DFT results

Q: What does r2SCAN+rVV10 give for AlLiTe<sub>2</sub> [R3, #146]?
A: The volume is 35.2 A^3/atom.

Q: What does r2SCAN+U give for KLi8CuCo5Si5O20 [Pc]?
A: The ΔH<sub>f</sub> is -2.33 eV atom⁻¹.

Q: What does HSE give for InCa<sub>4</sub>TlLi<sub>2</sub>O<sub>8</sub> [I4mm, #107]?
A: The calculated energy gap is 1.04 eV.

Task: estimate the HSE result for Be<sub>2</sub>Hg<sub>16</sub>GdLiSe<sub>20</sub> [P1, #1].
Answer: calculated energy gap 0.72 eV

Q: What does r²SCAN give for HfO<sub>2</sub> [C2/m, #12]?
A: The bulk modulus K is 183 GPa.
Experiment gives HfO2 (PbCl2 type, Pnma) a bulk modulus of 340 GPa.

Q: What does r²SCAN give for Zn<sub>4</sub>Co<sub>3</sub> [I4/mmm, #139]?
A: The magnetic moment per atom is 0.72 μB/atom.

Task: estimate the r2SCAN+rVV10 result for VCd<sub>28</sub>Li<sub>3</sub>Se<sub>32</sub> [R3, #146].
Answer: magnetic moment per atom 0.00 μB/atom

Q: What does r²SCAN give for CrBiO<sub>3</sub> [R3c, #161]?
A: The volume is 11.9 A^3/atom.
Experimentally, CrBiO3 (C2/c) has a volume of 11.77 Å³/atom (50 K, diffraction).

Q: What does r²SCAN give for the (100) surface of Sn<sub>2</sub>RhSr<sub>4</sub>O<sub>10</sub> [P2<sub>1</sub>/c, #14] (remark: on (100), with the saddle 1.02 eV below the gas)?
A: The dissociative adsorption barrier of gas-phase H<sub>2</sub>O (r2SCAN) is 0.00 eV.

Task: estimate the r²SCAN result for the (0001) surface of RbAc5P4Te2 [P-3m1] (remark: may be polar).
Answer: specific surface energy 0.86 J/m²

Task: estimate the r²SCAN result for LaCuO3 [Im-3].
Answer: ΔH<sub>f</sub> -2.25 eV atom⁻¹

Task: estimate the r²SCAN result for ZrThScBaN<sub>4</sub> [P2/m, #10].
Answer: calculated energy gap 0.00 eV

Task: estimate the HSE result for LiSc<sub>8</sub>N<sub>4</sub>H<sub>7</sub>F<sub>20</sub> [P1, #1].
Answer: calculated energy gap 4.94 eV

Q: What does r2SCAN+U+rVV10 give for GaInMnS<sub>4</sub> [P3m1, #156]?
A: The bulk modulus K is 53 GPa.

Task: estimate the r²SCAN result for Ta4Nb4Ge3C6 [P-6m2].
Answer: ΔH<sub>f</sub> -0.57 eV atom⁻¹

Task: estimate the r²SCAN result for Zr<sub>19</sub>Te<sub>20</sub> [Pm, #6].
Answer: ΔH<sub>f</sub> -1.01 eV atom⁻¹

Q: What does r²SCAN give for the (11-23) surface of Rh<sub>5</sub>Ge<sub>3</sub> [R-3m, #166]?
A: The WF is 4.64 eV.

Task: estimate the r²SCAN result for Ta<sub>2</sub>Cs<sub>3</sub>As<sub>4</sub>O<sub>12</sub>Cl [R-3m, #166].
Answer: volume 19.6 A^3/atom

Q: What does r²SCAN give for the (10-11) surface of CuTiHf [P6<sub>3</sub>/mmc, #194]?
A: The specific surface energy is 1.90 J/m².

Q: What does a search for surface states (r2SCAN) give for Al<sub>2</sub>Ca<sub>3</sub>As<sub>2</sub>P<sub>2</sub> [C2/c, #15]?
A: The calculated energy range of the band gap covered by surface states is 0.00 eV, the calculated extension of filled surface states into the gap from the valence band edge is 0.00 eV and the calculated extent of unoccupied surface states into the band gap is 0.00 eV.

Q: What does the study of doping limits (r2SCAN+rVV10, against HSE06's band edges) give for AlSbO<sub>3</sub> [R-3, #148]?
A: The CBM energy minus n-type Fermi-level pinning energy is 0.33 eV and the p-type doping limit relative to the valence band maximum is 0.67 eV.

Q: What does r²SCAN give for Rh<sub>3</sub>FeMn<sub>2</sub>Sb<sub>2</sub> [P-4m2, #115]?
A: The maximum magnetic moment on an individual atom is 3.85 μ_B, the saturation magnetic polarisation J<sub>s</sub> is 1.08 T, the absolute DOS spin polarization at E<sub>F</sub> is 80 % and the min(E<sub>non</sub>-FM) − E<sub>FM</sub> is 81 meV per magnetic atom.

Q: What does r2SCAN+U give for La<sub>2</sub>SrO<sub>4</sub> [R-3m, #166]?
A: The density ρ is 6.04 g cm⁻³ and the E<sub>hull</sub> (compound itself excluded from the hull) is 22 meV atom⁻¹.

Task: estimate the r²SCAN result for Pt<sub>3</sub>Ni<sub>2</sub>Ta<sub>4</sub> [I4/mmm, #139].
Answer: G 44 GPa and E 124 GPa